Simulation summary

r2SCAN+rVV10 predicts that Ag4AuSbTe4 in Cmc21 has a cell volume per atom of 26.8 Å3/atom.

DFT (r2SCAN) gives LiSr in Pm-3m a cell volume per atom of 39.1 Å3/atom.

r2SCAN+rVV10 gives ThC9 in P-3m1 a cell volume per atom of 10.2 Å3/atom.

Experimentally, LiFe5O8 (P4332) has a volume of 10.32 Å³/atom (diffraction). r2SCAN+U gives LiFe5O8 in Imma a cell volume per atom of 10.4 Å3/atom.

DFT (r2SCAN) gives Tl2HgI4 in P21 a cell volume per atom of 42.5 Å3/atom.

DFT (r2SCAN) predicts that NiCoSe2 in P-3m1 (non-spin-polarized) has a cell volume per atom of 14.8 Å3/atom.

r2SCAN+U predicts that TiSiO4 in I41/amd has a cell volume per atom of 9.7 Å3/atom.

r2SCAN+rVV10 predicts that NiMn2VO6 in P-1 has a cell volume per atom of 9.8 Å3/atom.

DFT-PBE gives Nb4VRh3 in P-4m2 a cell volume per atom of 16.1 Å3/atom.

r2SCAN+U predicts that LiFeRhO4 in Imma has a cell volume per atom of 10.3 Å3/atom.

DFT-PBE predicts that ZrCu4In in F-43m has a cell volume per atom of 15.0 Å3/atom.

DFT (r2SCAN) gives Li9Nd3Cu4 in P4/mmm a cell volume per atom of 20.5 Å3/atom.

Experiment gives Li2MoO4 (R-3) a volume of 13.49 Å³/atom (150 K, diffraction). DFT (r2SCAN) predicts that Li2MoO4 in C2/c has a cell volume per atom of 14.1 Å3/atom.

vdW-DF3-opt2 gives Sr3CdCl8 in R-3m a cell volume per atom of 28.7 Å3/atom.

DFT-PBE gives BaZnSbH in P4/nmm (non-spin-polarized) a cell volume per atom of 24.1 Å3/atom.

DFT (r2SCAN) gives Fe3CoB4 in Pmm2 a cell volume per atom of 7.9 Å3/atom.

DFT (r2SCAN) predicts that LiVN in P4/nmm has a cell volume per atom of 9.7 Å3/atom.

r2SCAN+rVV10 gives Rb2NdScSe4 in R3m a cell volume per atom of 29.9 Å3/atom.

DFT (r2SCAN) gives UVB4 in Pbam a cell volume per atom of 10.1 Å3/atom.

DFT (r2SCAN) gives Ca3AsBr3 in Pm-3m a cell volume per atom of 29.7 Å3/atom.

DFT-PBE predicts that CaNi4Pt4Al4 in I4/mmm has a cell volume per atom of 14.5 Å3/atom.

DFT-PBE predicts that Nb2BS MAX phase has a cell volume per atom of 14.2 Å3/atom.

r2SCANh gives Ba2CoRuO6 in P63mc a cell volume per atom of 13.1 Å3/atom.

r2SCAN+rVV10 gives NaNi2TeO6 in Ama2 a cell volume per atom of 12.7 Å3/atom.